1. MgMo2O4 (space group Fd-3m): r²SCANh largest local moment 1.58 μB, magnetization 0.00 T
2. MgIn2SnN4 (space group I-4): r²SCAN net magnetic moment μ 0.0 μB per atom
3. Be15InSn16P32 (space group P-4): r²SCAN ΔH_f -0.3 eV per atom
4. AgGaTeS (space group Cc): HSE06 calculated bandgap energy 1.6 eV
5. SrBi2O6 (space group P-31m), gap: HSE06, wavelength: 589, thickness: 500: r²SCAN with spin-orbit coupling, by independent particles and with the shift to HSE06's gap, at long wavelengths long-wavelength refractive index (IPA + SOC) 2.02, long-wavelength birefringence in the independent-particle approximation with spin-orbit coupling 0.082
6. Zn3As2 (space group P42/nmc): r²SCAN average volume per atom 20 Å^3/atom; vs experimental value: volume = 20.33 Å³/atom (diffraction)
7. NbPtGe (space group Pnma), (111)-oriented surface: r²SCAN (remark: perhaps lowered by a distortion) E_surf 1.6 J m-2
8. Zr4N5 (space group C2/m), (201)-oriented surface: r²SCAN (remark: on (201), O next to Zr, H to N and Zr) dissociation barrier of adsorbed H2O (r2SCAN) 0.21 eV, r2SCAN saddle-point energy for H2O dissociation -0.712 eV
9. Chevrel-phase LaMo6Se8, (11-20)-oriented surface: the study of adsorption in HSE06+D4 (starting from r²SCAN's structures) adsorption energy of hydrogen from HSE06 with the D4 dispersion correction -0.08 eV
10. Cs2Cd3Te4 (space group Ibam): PBEsol ρ 5.51 g/cm³, decomposition energy (negative if stable) -21 meV atom⁻¹; vs experimental value: Cs2Cd3Te4 (phase not stated): density = 5.54 g/cm³
11. ThAl3 (space group Pm-3m): r²SCAN net magnetic moment μ 0.0 μB per atom
12. ZnGa2GeAs4 (space group I-42m): r²SCAN+rVV10 ΔH_f -0.3 eV per atom